Simulation summary

Li<sub>2</sub>BaSrSb<sub>2</sub> (P-3m1) was studied in r²SCAN, where its average electron effective mass equals 0.40 m_e.

BeCdZn<sub>2</sub>Te<sub>4</sub> (R3m) was studied in PBEsol, where its C<sub>13</sub> equals 30.03 GPa, its C<sub>33</sub> equals 97.93 GPa, its C<sub>44</sub> equals 19.19 GPa, its ν<sub>H</sub> equals 0.303, its polycrystalline P-wave velocity equals 3.726 km s⁻¹ and its S-wave velocity of the polycrystalline material equals 1.982 km s⁻¹.

RbCdIrBr5Cl (P1) was studied in LAK (remark: doubtful: it includes the strain energy of another functional's geometry), where its E<sub>form</sub> equals -1.19 eV/atom.

Within HSE06, NiPtPd<sub>8</sub>Bi<sub>2</sub> (C2/m) (at 6 GPa) is found to have an average volume per atom of 15.4 Å^3/atom.

RbKTl<sub>2</sub>Ag<sub>4</sub>Te<sub>4</sub> (C2/m) was studied in PBEsol, where its modulus of rigidity (Hill average) equals 14.44 GPa, its polycrystalline Young's modulus (Hill) equals 37.32 GPa, its ν<sub>H</sub> equals 0.292, its polycrystalline P-wave velocity equals 2.699 km s⁻¹ and its S-wave velocity of the polycrystalline material equals 1.462 km s⁻¹.

Within SG4, SrB<sub>2</sub>C<sub>2</sub> (I4/mcm) (remark: doubtful: the gap is so narrow that the bands may be inverted) is found to have an average electron effective mass of 0.81 m_e.

Within HSE06, SrBe2P2 (P-3m1) is found to have a computed band gap E<sub>g</sub> of 1.28 eV.

Within rVV10, TiS<sub>3</sub> (Cmcm) is found to have a computed band gap E<sub>g</sub> of 0.24 eV. In the lab, TiS3 (P21/m) shows a band gap of 1.3 eV.

Within rev-vdW-DF2, As<sub>2</sub>Se<sub>3</sub> (P-3m1) (at 1 GPa) is found to have an average volume per atom of 23.0 Å^3/atom. In experiments on As2Se3 (P21/c) at ambient pressure, the volume is 25.93 Å³/atom (diffraction).

Within B1WC, chalcopyrite CdGeAs<sub>2</sub> (I-42d) (+1.5% uniaxial strain along [110]) is found to have a computed band gap E<sub>g</sub> of 0.38 eV. Experimentally, unstrained CdGeAs2 (chalcopyrite, I-42d) has a band gap of 0.53 eV (298 K).

Within G0W0+BSE, NaAlSe<sub>2</sub> (I-42d) is found to have a n(589 nm) with excitonic effects of 2.241.

Within BEEF-vdW, RhCu<sub>2</sub> (P-3m1) is found to have a (ρλ)_ab of 6.627 10⁻¹⁶ Ω m² and a ρ × λ parallel to the c axis of 8.677 10⁻¹⁶ Ω m².

Within r²SCAN, NaBaP (P4/nmm) is found to have an E<sub>form</sub> of -0.96 eV/atom.

Within r²SCAN, ordered Hf<sub>0.5</sub>Zr<sub>0.5</sub>O<sub>2</sub> (Cmmm) is found to have a computed band gap E<sub>g</sub> of 4.14 eV.

Within r2SCAN+D3(BJ), Na<sub>2</sub>TlNbO<sub>4</sub> (I-42m) (-1% biaxial strain in the (001) plane) is found to have a strain energy per atom of 0.797 meV per atom and an average in-plane stress (σ<sub>xx</sub> + σ<sub>yy</sub>)/2 (tensile > 0) of -0.773 GPa.

Within vdW-DF2, Sc<sub>2</sub>Ni<sub>2</sub>Si (Immm) is found to have a D(E) averaged from about 0.2 eV below to about 0.2 eV above E<sub>F</sub> of 0.860 states/eV per atom.